{"compound": "tetragonal hafnium oxide", "method": "LDA", "cell volume per atom [Å^3/atom]": 11, "measured": "HfO2 (P21/c): volume 11.53 Å³/atom (diffraction)"}
{"compound": "Ti2ZrVGe2", "space_group": "P-4m2", "method": "GGA-PBEsol", "cell volume per atom [Å^3/atom]": 16}
{"compound": "LuTiNO2", "space_group": "I212121", "method": "r2SCAN+D3(BJ)", "cell volume per atom [Å^3/atom]": 11}
{"compound": "Rh2Cu3", "space_group": "I4/mmm", "system": "under 8 GPa pressure", "method": "GGA-PBEsol", "cell volume per atom [Å^3/atom]": 12}
{"compound": "Cd4HgSeTe4", "space_group": "R3m", "method": "HSE06", "cell volume per atom [Å^3/atom]": 34}
{"compound": "SnCl2", "space_group": "C2/m", "system": "-1.2% biaxial strain in the (100) plane", "method": "rVV10", "cell volume per atom [Å^3/atom]": 28, "measured": "unstrained SnCl2 (Pnma): volume 26.49 Å³/atom (diffraction)"}
{"compound": "AlB2-type niobium diboride", "space_group": "P6/mmm", "method": "PET-OMat-S (machine-learned potential)", "cell volume per atom [Å^3/atom]": 9}
{"compound": "TiRu2Ge", "space_group": "Fm-3m", "method": "r²SCAN", "cell volume per atom [Å^3/atom]": 14}